r2SCAN+D4 predicts that the (0001) face of beta-silicon nitride (d_slab = 7.3 Å) has a calculated electronic band gap of 2.36 eV. In experiments on bulk Si3N4 (Fd-3m), the band gap is 5.05 eV.
PBE gives the (110) face of indium nitride (InN) (F-43m, no. 216) (d_slab = 5.3 Å) an EA of 4.51 eV. In the lab, InN (P63mc) shows an electron affinity of 5.8 eV.
PBE gives Ti3Co3SiGe2 (P-6) a crystallographic density D_x of 6.727 g/cm3, an average nearest-neighbor distance of 2.424 Å, an a-axis length of 6.115 Å, a c-axis length of 3.764 Å, a mean Ge–neighbor distance (9 nearest neighbors) of 2.524 Å and a mean Si–neighbor distance (9 nearest neighbors) of 2.496 Å.
RPBE predicts that KSbO3 (R-3) has an electron band mass of 0.47 mₑ.
PBEsol gives TaVO4 (Cmmm) a density of electronic states g(E) within roughly 0.4 eV on either side of the Fermi level of 0.506 states/eV per atom, a spin polarization ratio near the Fermi energy of 87.87 % and a largest local spin magnetic moment μ_spin of 1.364 Bohr magnetons.
SCAN gives a sheet of SnGeS2Se2 (Pm) (1 layer) (remark: doubtful: it includes the strain energy of another functional's geometry) a formation energy per atom of -0.25 eV atom⁻¹.
PBE0@PBE gives β-germanium nitride (P63/m, no. 176) a calculated electronic band gap of 4.16 eV.
PBEsol gives Cu substituting for Pt in Ti2Pt2GeSi (P-4m2) (1 in 16) a calculated largest energy gap near the Fermi level of 0.897 eV and a calculated E_gap (HOMO-LUMO) of 0.000 eV.
r2SCAN gives the (10-10) face of wurtzite cadmium selenide (P63mc, no. 186) (d_slab = 3.8 Å) an ionization potential of 5.86 eV. Experiment gives CdSe (wurtzite, P63mc) an ionisation energy of 6.62 eV (photothreshold).
MS2 gives tantalum digermanide (TaGe2) (P6222, no. 180) (remark: doubtful: it includes the strain energy of another functional's geometry) a formation energy per atom of -0.34 eV atom⁻¹.
PBEsol+D3(BJ) predicts that the (110) face of chalcopyrite cadmium tin arsenide (I-42d, no. 122) (d_slab = 6.5 Å) (remark: doubtful: it includes the strain energy of another functional's geometry) has a γ_surf of 0.80 J/m2.
PBE predicts that the (010) surface of PtPdSi2 (Pmc21) (6.1 Å film) has an average nearest-neighbor distance of 2.391 Å, a film thickness t from the outermost nuclear positions of 4.771 Å and a shortest interatomic distance of 2.359 Å.
PBEsol predicts that the point defect Vac_Hf^{0} (site 5 of 5) in ordered Hf0.9Zr0.1 (P-6m2, no. 187) (cell size N_atoms = 40) has a density of electronic states g(E) within roughly 0.4 eV on either side of the Fermi level of 0.946 states/eV per atom.
r2SCAN predicts that the (10-10) surface of SnC (P63mc) (12.3 Å film, hydrogen-capped) (remark: doubtful: it includes the strain energy of another functional's geometry) has a surface energy γ relative to the bulk crystal and gas-phase H2 of -0.122 J/m2.
PBEsol+D3 predicts that the point defect Sb_S (site 1 of 3) in zinc sulfide (ZnS) (R3m, no. 160) (1 out of 12) has an energy of substitution of 3.69 eV.
PBE gives Ga13Ge2 (R-3m, no. 166) (remark: doubtful) a density of electronic states g(E) within roughly 0.4 eV on either side of the Fermi level of 0.264 states/eV per atom.
r2SCAN gives Br substituting for Te in Mg2STe (P3m1) (25% Br) a calculated largest energy gap near the Fermi level of 1.695 eV and a calculated E_gap (HOMO-LUMO) of 0.000 eV.
HSE06 predicts that the point defect Bi_Sn in cadmium metastannate (CdSnO3) (R32, no. 155) (1 out of 6) (remark: doubtful: the moment doesn't fit the electron count, so bands are partly filled on this k-mesh) has a total spin moment m_s of the cell of 0.778 Bohr magnetons and a largest local spin magnetic moment μ_spin of 0.139 Bohr magnetons.
PBE gives the point defect Vac_Te^{0} (next to 6 Sb) in a sheet of GST124 (GeSb2Te4) (cell size N_atoms = 28) (remark: doubtful) an EA of 4.45 eV.
PBE predicts that In3PAs2 (P3m1, no. 156) has an a-axis length of 4.311 Å, a c-axis length of 10.57 Å, a crystallographic density D_x of 5.128 g/cm3, an average nearest-neighbor distance of 2.623 Å and a shortest interatomic distance of 2.581 Å.
PBEsol predicts that MnFe3Co4B4 (Amm2, no. 38) has a mean Mn–neighbor distance (15 nearest neighbors) of 2.441 Å.
HSE06+D3(BJ) gives a free-standing 2D crystal of massicot (lead(II) oxide) (2-layer stack) an EA of 2.02 eV.
PBEsol gives SrCaPBr (P4/mmm, no. 123) a mean atomic volume of 27.3 Å³ per atom.
PBE predicts that the point defect Sn_Ga (next to 1 As and 3 Sb) in Ga3AsSb2 (P3m1, no. 156) (1 out of 12) has an a-axis length of 4.335 Å, a c-axis length of 10.62 Å, an average distance from the impurity site to the 4 nearest atoms of 2.789 Å and a volumetric strain based on volume per atom of 3.087 %.